According to r2SCAN, CaHgSn2P2 (P-3m1) has a formation energy of -0.46 eV/atom.
According to r2SCAN, Sc3SiB6 (P2/m) has a bulk modulus of 174 GPa.
According to r2SCAN, the (110) 3C-SiC surface has an adsorption energy of whole CH4 in r2SCAN of -0.09 eV.
At the r²SCANh level, Lu14YAgBi16O48 (P1) shows a calculated band gap of 1.82 eV.
According to PBEsol, Ba2WRe2O12 (C2/c) has a magnetic moment of 0.00 μB/atom.
At the r²SCAN+rVV10 level, a neutral tellurium monovacancy in Sr3Ge2Si2Te (I-42m) shows a change of the net moment by a vacancy of 0.00 μB.
In experiments on Y2SiO5 (C2/c), the Young's modulus is 155 GPa (polycrystal, impulse excitation). In experiments on Y2SiO5 (X2, C2/c), the shear modulus is 47 GPa (ceramic). According to r2SCAN, X1 phase Y2SiO5 has a shear modulus of 63 GPa and a Young's modulus of 166 GPa.
According to r2SCAN, TaMo5HTe6I2 (P3_1) has a calculated least direct gap of 0.20 eV.
At the HSE06 level, Cu2SiSe3 (Imm2) shows a calculated least direct gap of 0.60 eV and a calculated band gap with spin-orbit coupling of 0.51 eV.
At the r2SCAN level, MnAl35ON35 (P3m1) shows a formation energy of -1.63 eV/atom.
At the r²SCAN+U level, Zn4Fe2O7 (P2_1/m) shows a mean surface energy of the equilibrium shape of 0.36 J/m², a share of the equilibrium shape on its main form of face of 28 %, a flatness of the equilibrium shape of 1.1, an elongation of the equilibrium shape of 2.78 and a formation energy of a 5 nm particle of -1.459 eV per atom.
According to r²SCAN+rVV10, against HSE06's band edges, a hydrogen interstitial in Te17Se12 (P1) has a formation energy of interstitial H⁺ at the valence-band top of 0.64 eV.
According to r2SCAN, the (10-14) surface of KTaN2 (R-3m) has an ionization potential of 3.23 eV.
According to r2SCAN, SrCu2O4 (I4_1/a) has a magnetic moment of 0.00 μB/atom.
At the r²SCAN+rVV10 level, Mg8Hg3ReTe12 (P1) shows a density of 5.18 g/cm³, an energy above competing phases of 168 meV/atom and a cohesive energy of 2.85 eV/atom.
According to HSE06, Lu7As3Se6 (P-31m) has a calculated least direct gap of 2.04 eV and a calculated band gap with spin-orbit coupling of 0.66 eV.